DFT results

CaCu2P [I-4m2, tetragonal]
functional: PBEsol
volume: 17.7 Å³ per atom

BaAuZn2Ga [Imm2, orthorhombic]
functional: vdW-DF3-opt1
theoretical Eg: 0.00 eV

tetragonal CaCl2
functional: r2SCAN
volume: 28.5 Å³ per atom
experiment: CaCl2 (Pnnm): volume 28.09 Å³/atom (diffraction)

MoSi5C6 [P3m1]
functional: GFN1-xTB (tight binding)
volume: 11.7 Å³ per atom

CN [Pnnm, orthorhombic], +2.4% biaxial strain in the (010) plane
functional: RS-DDH
remark: doubtful: the k-points may have missed a band edge, or a crossing of bands
theoretical Eg: 5.37 eV

PbNb2GaSb2 [P-4m2, tetragonal]
functional: PET-OMat-S (machine-learned potential)
G_VRH: 60.10 GPa
VRH-averaged elastic modulus E: 151.3 GPa
single-crystal elastic constant C11: 148.1 GPa
single-crystal elastic constant C12: 89.81 GPa
single-crystal elastic constant C13: 67.29 GPa
single-crystal elastic constant C33: 198.2 GPa

Ba2SrCaTe4 [Cmmm, orthorhombic]
functional: HSE06
theoretical density: 4.779 g/cm^3
mean nearest-neighbour distance: 3.381 Å
lattice constant a: 9.645 Å
lattice parameter b: 13.63 Å
c: 4.824 Å
average distance d_avg from Ba to the 6 nearest atoms: 3.410 Å

TaRu3Ge2 [P4/mmm, tetragonal]
functional: PET-OMat-S (machine-learned potential)
remark: without LO-TO splitting
ω_max(Γ): 252 cm^-1